DFT results

We ran DFT (PBEsol) on spinel Ga2CdO4 (+1% biaxial strain in (001), no Poisson relaxation) and found that its mean distance to the nearest neighbour is 2.039 Å, its shortest distance from Ga to its first shell of neighbours is 2.020 Å and its longest distance from Ga to its first shell of neighbours is 2.030 Å.
When LaYAl2O6 (space group I-42m) (+2.4% biaxial strain in the (001) plane, other dimensions held) is calculated with DFT (PBEsol), the mean distance to the nearest neighbour is 2.015 Å, the shortest distance from Y to its first shell of neighbours is 2.344 Å and the longest distance from Y to its first shell of neighbours is 2.692 Å.
We ran HSE03 on cubic perovskite TiSrO3 (at p = 16 GPa) and found that its computed band gap is 3.11 eV. In experiments on TiSrO3 (Pm-3m) at ambient pressure, the band gap is 3.2 eV (powder, photoelectrochemical photocurrent spectrum).
We ran SCAN on Ta6C5 (space group C2/m) and found that its density of states within about 0.4 eV of the Fermi level is 0.307 states/eV per atom.
We ran MACE-MPA-0+D3(BJ) (machine-learned potential) on ordered WS1.5Te0.5 (space group Imm2) ((010) biaxial strain, ε = +1.6%) and found that its energy relative to the unstrained cell is 6.758 meV/atom and its mean in-plane stress, positive in tension is 3.402 GPa.
We ran DFT (PBEsol) on Be3HgS2Se2 (space group Pmm2) ((010) biaxial strain, ε = -2%) (remark: doubtful) and found that its hole mass (harmonic mean over directions) is 0.435 m_e.
We ran TPSS on Ti3PbSr2O9 (space group P4/mmm) (at p = 8 GPa) and found that its computed band gap is 2.04 eV.
When Nb4Sb2O (space group P-6m2) is calculated with WC (remark: doubtful), the density of states within about 0.2 eV of the Fermi level is 0.323 states/eV per atom.
We ran PET-OMat-S (machine-learned potential) on RuNbB (space group P-62m) and found that its formation energy is -0.50 eV per atom.
When KBBF (KBe2BO3F2) (space group R32) (-1.5% biaxial strain in the (0001) plane) is calculated with DFT (PBE), the lowest optical phonon at the zone centre (negative if imaginary) is 70.05 cm⁻¹, the mean electronic relative permittivity is 2.153, the long-wavelength refractive index (mean over directions) is 1.467 and the birefringence (extraordinary less ordinary index) is -0.086. Experimentally, unstrained KBe2BO3F2 (R32) has a refractive index of 1.41 (at 400 nm, along c) and a size of the birefringence of 0.0848 (single crystal, at 546 nm).
We ran SevenNet-0 (machine-learned potential) on Cd4S2SeTe (space group Cm) (uniaxial [010] strain of +3%) and found that its energy relative to the unstrained cell is 2.612 meV/atom and its uniaxial stress, positive in tension is 0.946 GPa.
We ran PBE+D3(BJ) on Mg2Ca2OF6 (space group Pmmn) ((001) biaxial strain, ε = +1%) (remark: doubtful) and found that its hole mass (harmonic mean over directions) is 9.181 m_e.
We ran PBE+D3(BJ) on SnVS4 (space group P3m1) and found that its largest spin moment on one atom is 1.066 μB.
When TiHfPb2O6 (space group Pmm2) ([010] axis strained by +1.5%, remaining dimensions unchanged) is calculated with r²SCANh, the computed band gap is 3.49 eV.
When AlBNAs (space group P3m1) is calculated with SevenNet-0 (machine-learned potential), the lowest optical phonon at the zone centre (negative if imaginary) is 160.8 cm⁻¹.
When zinc-blende SiC is calculated with GW (G0W0 from PBEsol), the computed smallest direct gap is 5.585 eV. Experiment gives SiC (F-43m) a smallest direct gap of 6.0 eV (cubic, 300 K).
We ran r2SCAN meta-GGA on Ge2N2O (space group Cmc21) and found that its volume is 14.0 Å³ per atom. Measurements on it find a volume of 13.68 Å³/atom (diffraction).
When CuO (space group P42/mmc) (+1.6% biaxial strain in the (001) plane, other dimensions held) is calculated with r2SCAN meta-GGA, the computed band gap is 0.00 eV.
We ran LAK on NiRb2O2 (space group I4/mmm) and found that its largest spin moment on one atom is 1.357 μB.
We ran PBEsol+D3(BJ) on wurtzite GaAs (space group P63mc) and found that its elastic constant C13 is 30.53 GPa, its elastic constant C33 is 156.5 GPa, its elastic constant C44 is 33.91 GPa, its Poisson's ratio (Hill average) is 0.253, its Vickers hardness (empirical estimate) is 6.366 GPa and its longitudinal speed of sound in a polycrystal is 4.883 km/s. When GaAs (F-43m) is measured, the Poisson's ratio is 0.24 and the longitudinal speed of sound is 5.24 km/s. When GaAs (cubic, F-43m) is measured, the Knoop hardness is 750 kgf/mm² (298 K).
We ran optB88-vdW on bcc Ru (remark: doubtful: the cell is unstable against strain in DFT) and found that its elastic constant C11 is 51.26 GPa, its elastic constant C12 is 399.4 GPa and its elastic constant C44 is 175.8 GPa.
When AlBN2 (space group P-4m2) (-1% biaxial strain in the (100) plane) is calculated with DFT (PBE), the lowest optical phonon at the zone centre (negative if imaginary) is 427.5 cm⁻¹, the mean electronic relative permittivity is 4.795 and the long-wavelength refractive index (mean over directions) is 2.190.
When Co2CaO4 (space group Fd-3m) is calculated with DFT-LDA, the volume is 10.2 Å³ per atom.
When Al3PAs2 (space group P3m1) (at p = 2 GPa) is calculated with DFT (PBEsol), the volume is 21.5 Å³ per atom.
We ran DFT (PBEsol) on In2BSb2As (space group Imm2) and found that its formation energy is 0.21 eV per atom.
When O3-CoNaO2 is calculated with r2SCAN meta-GGA, the bulk modulus is 159 GPa.
We ran DFT (PBEsol) on MnB2 (space group P6/mmm) ((0001) biaxial strain, ε = +3%) and found that its strain normal to the (0001) plane is -2.102 %.
When SbB7N8 (space group Cm) (uniaxial [010] strain of -0.75%) is calculated with PBE+D3(BJ), the longest distance from B to its first shell of neighbours is 1.466 Å.
When cubic SrVO3 (space group Pm-3m) is calculated with DFT (PBEsol), the volume is 11.1 Å³ per atom. As measured, SrVO3 (Pm-3m) has a volume of 11.32 Å³/atom (diffraction).
We ran DFT (PBEsol) on Cu4Ag2Ni (space group I4mm) (at p = 8 GPa) and found that its volume is 12.1 Å³ per atom.
When Mn2Pt2GaBi (space group R3m) (spins ferromagnetic) is calculated with SCAN (remark: doubtful: it includes the strain energy of another functional's geometry), the formation energy is -0.46 eV per atom.
When Sn2Ag (space group P6/mmm) is calculated with LAK (remark: doubtful: it includes the strain energy of another functional's geometry), the formation energy is 0.35 eV per atom.